CoAgCu (C2/m), (110) surface, 10.1 Å film
functional: PBEsol
net magnetization: 0.56 μB/atom

(110)-oriented FeNbRu2 surface (P4/mmm), 4.4 Å film
functional: HSE06
net magnetization: 1.12 μB/atom

CoRh2Sb (I4/mmm)
functional: r2SCAN
net magnetization: 0.55 μB/atom
measured: saturation moment per atom = 0.65 μB (tetragonal D0_22 Heusler, single crystal, 2 K, magnetometry)

BaNi3 (R-3m), (11-20) surface, 4.1 Å film
functional: HSE06
net magnetization: 0.68 μB/atom

CoMn2Ni (P4/mmm)
functional: AM05
net magnetization: 2.22 μB/atom

(110)-oriented Ba2EuO6Re surface (Fm-3m), 6.0 Å film
functional: HSE06
remark: not the ground state
net magnetization: 0.80 μB/atom

IrNi3Rh3W (P-4m2)
functional: PBEsol
net magnetization: 0.14 μB/atom

AgCo8CuRu6 (P1)
functional: PBEsol
net magnetization: 0.75 μB/atom